Calculated properties

zincblende boron monophosphide in F-43m by DFT (PBEsol) → K0 169 GPa; vs measured: bulk modulus = 172 GPa
Ge2SbScTe5 in P3m1, on the lattice of Ge2SbGaTe5 by HSE06 hybrid DFT (remark: doubtful: the step to a band edge, which was taken from another method's bands, may not hold here) → computed min. direct gap 0.501 eV
cubic Sc4CN3 in Pm-3m by PET-OMat-S (machine-learned potential) → longitudinal wave speed cL in a polycrystal 8.981 km s⁻¹, isotropic aggregate VS 5.253 km s⁻¹, elastic Debye temperature θD 760.8 K
GdPt2AgZn2 in Imm2, +2.4% biaxial strain in the (001) plane by DFT (PBE) → net spin moment 1.18 μ_B/atom
orthorhombic VNiMnO4 in Cmcm by PBE+U → a 5.949 Å, unit cell dimension b 8.637 Å, length of lattice vector c 6.572 Å
fcc elemental cadmium by r2SCAN meta-GGA → average volume per atom 21.9 Å^3/atom; vs measured: Cd (P63/mmc): volume = 21.59 Å³/atom (diffraction)
rhombohedral ZnSiO3 (zinc metasilicate) in R32 by SevenNet-l3i5 (machine-learned potential) → enthalpy of formation -2.01 eV/atom; vs measured: ZnSiO3 (phase not stated): formation enthalpy = -1232 kJ/mol, or -2.554 eV/atom (298 K)
cubic SrRuO3 in Pm-3m by DFT (PBEsol) (remark: not the ground state) → net spin moment 0.32 μ_B/atom; vs measured: SrRuO3 (orthorhombic distorted perovskite (GdFeO3 type), Pnma): saturation moment per atom = 0.28 μB (high-field magnetization)
monoclinic Ir2GeSi in P21/m by PET-OMat-S (machine-learned potential) (remark: without LO-TO splitting) → top zone-centre optical mode 397 1/cm
MoNbS4, 2D slab by DFT (PBEsol) → vacuum work function 6.07 eV
trigonal Ga4Se3S in P3m1 by DFT-LDA → computed min. direct gap 0.815 eV
monoclinic MoWO6 in P21/m, -1.6% uniaxial strain along [010] by rev-vdW-DF2 → electron band mass 0.57 m₀